DFT results

[r2SCAN+rVV10] hexagonal Be (P6_3/mmc), at a pressure of 4 GPa: ρλ along the c-axis = 25.14 10⁻¹⁶ Ω m²
[PET-MAD-S 1.6 (machine-learned potential)] K2NiF4-type Rb2MgF4 (I4/mmm): elastic tensor component C44 = 16.37 GPa, polycrystalline Poisson's ratio ν (Hill average) = 0.270, aggregate compressional wave velocity V_P = 4.464 km s⁻¹, transverse acoustic velocity v_T in polycrystalline form = 2.506 km s⁻¹, Debye temperature from elastic constants = 328.4 K
[r2SCAN+rVV10] SnPBr (P3m1): atomic volume = 26.9 Å³ per atom
[PET-OMat-S (machine-learned potential)] orthorhombic FeCoNi2 (Pmm2): lowest optical phonon frequency at Γ (imaginary shown as negative) = 114.2 cm⁻¹
[revPBE] ScTaO4 (P-4m2): m_h* (harmonic average over directions) = 1.219 m0
[PBE] hexagonal La4P2Te3 (P-6m2): E_f = -1.00 eV/atom
[GW (G0W0@PBEsol)] gamma-GaSe (R3m): computed bandgap energy = 1.91 eV; vs experiment: band gap 2.0 eV
[PBE] hexagonal SrAu5 (P6/mmm), -0.75% axial strain in the [0001] direction: average lateral strain = 0.325 %
[WC] monoclinic Ba2BiTaO6 (C2/m), biaxially strained by -1.5% in the (100) plane: strain-induced change in total energy = 6.625 meV/atom, half-trace of the in-plane stress tensor (compression negative) = -4.592 GPa
[SCAN] tetragonal SrPbZr2O6 (P4/mmm) (remark: doubtful): electron effective mass m* = 0.84 m0
[PBEsol] orthorhombic AlRhCo2 (Pmmm): atomic volume = 11.8 Å³ per atom
[HSE06] InGaS2, sheet (remark: doubtful): E_vac − E_CBM = 4.26 eV
[PET-OMat-S (machine-learned potential)] orthorhombic PbHgSSe (Pmm2): E_f = -0.25 eV/atom
[PBE] orthorhombic ZnCdTa2O7 (Imma): electron effective mass m* = 0.31 m0
[PBEsol] trigonal CsTlTiH6 (P3m1): elastic tensor component C13 = 13.01 GPa, elastic tensor component C33 = 18.01 GPa, elastic tensor component C44 = 11.60 GPa, polycrystalline Poisson's ratio ν (Hill average) = 0.243, aggregate compressional wave velocity V_P = 2.573 km s⁻¹, transverse acoustic velocity v_T in polycrystalline form = 1.500 km s⁻¹
[EAM (force field)] PtPd2 (I4/mmm), +1% uniaxial strain along [100]: strain-induced change in total energy = 0.810 meV/atom, σ_uniaxial (tensile > 0) = 1.748 GPa
[PBE] Pb2RuZrO6 (I4/m): density of states within about 0.2 eV of the Fermi energy = 0.283 states/eV per atom, spin polarization near the Fermi level = -94.27 %, maximum site-projected spin moment = 1.220 Bohr magnetons
[GW (G0W0@PBE)] tetragonal KLaSn2O6 (P4/mmm): computed smallest valence-to-conduction band gap at the same k-point = 3.024 eV
[LDA] 4H-GeC (P6_3mc), biaxially strained by -1% in the (0001) plane: atomic volume = 11.2 Å³ per atom
[PBE] hexagonal LiZnC12 (P6/mmm), biaxially strained by -0.8% in the (11-20) plane: atomic volume = 13.3 Å³ per atom
[r2SCAN] Mg2GeSiO6 (R3), -0.5% biaxial strain in the (0001) plane: electron effective mass m* = 0.42 m0
[MACE-MPA-0 (machine-learned potential)] rhombohedral GaAlPSb (R3m), biaxially strained by +1% in the (0001) plane: atomic volume = 25.2 Å³ per atom
[PET-OMat-S (machine-learned potential)] wurtzite InAs (P63mc), +1% biaxial strain in the (11-20) plane, other dimensions held (remark: without LO-TO splitting): highest optical phonon frequency at Γ = 194 cm⁻¹; vs experiment: InAs (P63mc): highest zone-centre phonon 217.2 cm⁻¹ (nanostructure, 78 K, Raman scattering)
[PBE] tetragonal ZrVSe4 (P4/mmm) (remark: doubtful: it includes the strain energy of another functional's geometry): E_f = -0.71 eV/atom
[HSE06@PBE] orthorhombic Si2CN4 (Aea2), biaxially strained by +2.4% in the (001) plane: computed bandgap energy = 5.74 eV
[PET-OMAD-S (machine-learned potential)] ScAlB2N4 (R3m): lowest optical phonon frequency at Γ (imaginary shown as negative) = 96.09 cm⁻¹
[SevenNet-0 (machine-learned potential)] MnFe2Ni9 (P-3m1), +1.5% biaxial strain in the (0001) plane: strain-induced change in total energy = 4.704 meV/atom, half-trace of the in-plane stress tensor (compression negative) = 4.348 GPa
[PBE] ZnBi2Te4, isolated sheet, in-plane strain: +2.4%, biaxial: average nearest-neighbor distance = 3.030 Å, thickness between the outermost atoms = 10.55 Å, shortest Bi nearest-neighbour distance = 3.075 Å, d_max from Bi to its first coordination shell = 3.317 Å
[PBEsol] rhombohedral Rb2WCl3I3 (R3m): atomic volume = 34.1 Å³ per atom
[PBEsol] tetragonal SnSi2C3 (I-4m2): low-frequency dielectric constant = 11.7
[PBEsol] orthorhombic RuOS (Pmn2_1): d_max from Ru to its first coordination shell = 2.272 Å
[PET-MAD-S 1.6+D3(BJ) (machine-learned potential)] monoclinic InGa2Al2Sb5 (Cm) (remark: without LO-TO splitting): highest optical phonon frequency at Γ = 322 cm⁻¹